{"formula": "YVO3", "sg": "Pnma", "case": "(121) surface", "xc": "DFT-r2SCAN", "E_surf [J/m^2]": 1.5}
{"formula": "Cd5TeS4", "sg": "P3m1", "xc": "r2SCAN+rVV10", "volume per atom [A^3/atom]": 27}
{"formula": "olivine-type Mg2SiSe4", "case": "compare: mixture", "xc": "DFT (LDA)", "volume V calculated within the local density approximation (LDA) [A^3/atom]": 22.33, "formation energy in the local density approximation [eV/atom]": -0.930}
{"formula": "RbCr3S5", "sg": "C2/m", "xc": "DFT-r2SCAN", "ρ [g cm⁻³]": 3.78, "energy relative to competing phases [meV per atom]": -14, "crystal binding energy relative to isolated atoms [eV/atom]": 4.07}
{"formula": "Ba2VO4", "sg": "P2_1/c", "xc": "r2SCANh", "calculated bandgap energy [eV]": 1.8}
{"formula": "Bi3Te2Se", "sg": "P-3m1", "xc": "DFT-HSE06", "calculated bandgap energy [eV]": 0.0}
{"formula": "HfZrN", "sg": "P3m1", "xc": "DFT-r2SCAN", "shear modulus [GPa]": 83, "Young's modulus [GPa]": 213}
{"formula": "CuMg2InSe4", "sg": "I-42m", "xc": "DFT-r2SCAN", "formation energy per atom [eV/atom]": -1.0}
{"formula": "MnTi2S6", "sg": "P-3m1", "xc": "DFT-r2SCAN", "volume per atom [A^3/atom]": 20}
{"formula": "FeGa2Se4", "sg": "P-42m", "xc": "DFT-r2SCAN", "ρ [g cm⁻³]": 5.00, "energy relative to competing phases [meV per atom]": 3, "crystal binding energy relative to isolated atoms [eV/atom]": 3.54}
{"formula": "Bi3IrO7", "sg": "Cmcm", "xc": "DFT-r2SCAN", "volume per atom [A^3/atom]": 14}
{"formula": "(11-20) CaGaGeH surface", "sg": "P3m1", "xc": "DFT-r2SCAN", "E_surf [J/m^2]": 0.9}
{"formula": "Sr3Ni2H9", "sg": "I4/mmm", "case": "(112) surface", "xc": "DFT-r2SCAN", "E_surf [J/m^2]": 0.7}
{"formula": "(010) CdPuO4 surface", "sg": "Cmmm", "xc": "DFT-r2SCAN", "E_surf [J/m^2]": 0.5}
{"formula": "(130) Sm4AlSe2 surface", "sg": "Cmcm", "xc": "r2SCAN+rVV10", "E_vac − EF [eV]": 3.2}
{"formula": "SrGd2O4", "sg": "Pnma", "xc": "DFT-r2SCAN", "remark": "not an altermagnet", "current spin polarization along the optimal direction [%]": 0.00, "max. AM spin splitting [eV]": 0.00, "average altermagnetic (AM) splitting of opposite-spin bands [eV]": 0.000}
{"formula": "wurtzite-derived beryllium silicon nitride", "xc": "r2SCAN+rVV10", "volume per atom [A^3/atom]": 8, "expt.": "volume = 8.36 Å³/atom (diffraction)"}
{"formula": "(211) Cd5TeSe4 surface", "sg": "I-4", "xc": "DFT-r2SCAN", "E_surf [J/m^2]": 0.5}
{"formula": "ThSi", "sg": "Pnma", "case": "(102) surface", "xc": "DFT-PBEsol", "E_surf [J/m^2]": 1.4}
{"formula": "V3Ga2C", "sg": "P4_132", "xc": "DFT-r2SCAN", "total magnetic moment per atom [Bohr magnetons per atom]": 0.0}
{"formula": "MnFe3Al4", "sg": "I4/mmm", "xc": "DFT-r2SCAN", "ρ [g cm⁻³]": 5.35, "energy relative to competing phases [meV per atom]": 61, "crystal binding energy relative to isolated atoms [eV/atom]": 4.15, "N(EF) [per eV per atom]": 0.45}
{"formula": "lithium barium orthophosphate (LiBaPO4)", "sg": "P6_3", "xc": "r2SCAN, harmonic", "lowest Γ-point optical phonon frequency (r2SCAN, negative if imaginary) [cm⁻¹]": 75, "highest Γ-point phonon frequency without LO-TO splitting (r2SCAN) [cm⁻¹]": 1084, "min. cell-doubling phonon freq. (r2SCAN, imaginary as negative) [cm⁻¹]": 38, "largest imaginary phonon frequency (r2SCAN, given as negative, 0 if none) [cm⁻¹]": 0, "phonon cutoff frequency from r2SCAN [cm⁻¹]": 1111, "r2SCAN phonon frequency averaged over all modes [cm⁻¹]": 442}
{"formula": "HfZr2Sn4Sb2", "sg": "C2", "xc": "DFT-r2SCAN", "formation energy per atom [eV/atom]": -0.4}
{"formula": "Cs3Au3As2", "sg": "R-3m", "xc": "DFT-r2SCAN", "shear modulus [GPa]": 7, "Young's modulus [GPa]": 18}
{"formula": "chalcopyrite BeSiAs2", "xc": "AFQMC on cohesion (with the RPA's size correction)", "cohesive energy from auxiliary-field quantum Monte Carlo [eV/atom]": 3.85, "correlation fraction of the cohesive energy (E_coh^corr/E_coh) [%]": 42.8}
{"formula": "TiAs12O20", "sg": "I23", "xc": "DFT-HSE06", "calculated bandgap energy [eV]": 4.0}
{"formula": "(331) half-Heusler ScPtSb surface", "sg": "F-43m", "xc": "DFT-r2SCAN", "remark": "may be polar", "E_surf [J/m^2]": 1.5}
{"formula": "Th2C2As", "sg": "C2/c", "xc": "r2SCAN, Reuss's bound at 300 K", "r2SCAN Reuss-averaged bulk modulus at room temperature [GPa]": 103.4}
{"formula": "Sr8Y4CuW3O24", "sg": "I4/mmm", "xc": "r2SCAN+U+rVV10", "largest local moment [μ_B]": 0.71, "magnetization [T]": 0.00, "E(lowest non-FM order) − E(FM) [meV per magnetic atom]": -8}
{"formula": "aluminium (Al)", "case": "(311) face", "xc": "DFT-r2SCAN", "E_vac − EF [eV]": 4.3, "expt.": "Al (Fm-3m): work function = 4.25 eV (clean surface in vacuum)"}
{"formula": "IrGe", "sg": "Pnma", "xc": "DFT-r2SCAN", "total magnetic moment per atom [Bohr magnetons per atom]": 0.0}
{"formula": "NaBaNb2O6", "sg": "P4/mmm", "case": "double counting: following, bands: pbesol, kelvin: 600", "xc": "PBEsol+DMFT at 600 K", "relative DMFT spectral weight of the magnetic ions at the poorer gap edge (taken as 0 for no gap or a gap set by a wide band) [%]": 0.00}